First-principles data

Ag3PSe4 (space group Pmn21), (100) biaxial strain, ε = +1.6% by PET-OMat-S+D3(BJ) (machine-learned potential) -> mean atomic volume 24.0 Å^3/atom
Mg7Se6Te (space group R3m) by SevenNet-l3i5 (machine-learned potential) -> mean atomic volume 28.0 Å^3/atom
BaPtSi (space group P213) by r²SCAN -> mean atomic volume 24.8 Å^3/atom
Ti2Nb2CrN5 (space group R-3m), ordered, space group R-3m, 29% unlike pairs by r²SCAN -> mean atomic volume 9.9 Å^3/atom
Ag4InGaB2S8 (space group C2) by MACE-MPA-0 (machine-learned potential) -> mean atomic volume 20.0 Å^3/atom
Ti2Pd3Au4 (space group C2/m) by HSE -> mean atomic volume 15.9 Å^3/atom
Pb3CdSe4 (space group I4/mmm) by WC -> mean atomic volume 27.5 Å^3/atom
Mg3BN3 (space group P4/mmm), uniaxially strained by +1.5% along [001] by MS1 -> mean atomic volume 10.8 Å^3/atom [experimental value: unstrained Mg3BN3 (P63/mmc): volume 12.46 Å³/atom (diffraction)]
MnFe2Pt2Ni (space group P4/mmm) by PET-OMat-S (machine-learned potential) (remark: not the ground state) -> mean atomic volume 13.4 Å^3/atom
Li10SiP2Se12 (space group P42mc), uniaxially strained by +1% along [100] by r2SCAN+D3(BJ) -> mean atomic volume 21.7 Å^3/atom
CsKReBr6 (space group F-43m) by GGA-PBEsol (remark: not the ground state) -> mean atomic volume 32.1 Å^3/atom
TaFeNi2 (space group P4/mmm) by OFR2 -> mean atomic volume 11.9 Å^3/atom
In3AlGa2P3Sb3 (space group P31m), ordered, space group P31m, 67% unlike pairs by r²SCAN -> mean atomic volume 27.3 Å^3/atom
ZrMnIr (space group Imma), (001) biaxial strain, ε = -0.75% by GGA-PBEsol -> mean atomic volume 15.3 Å^3/atom
GdPdSn (space group P-62m) by r²SCAN -> mean atomic volume 22.1 Å^3/atom [experimental value: GdPdSn (Pnma): volume 22.08 Å³/atom (diffraction)]
ZnHfF6 (space group P-31c) by SevenNet-0 (machine-learned potential) -> mean atomic volume 14.8 Å^3/atom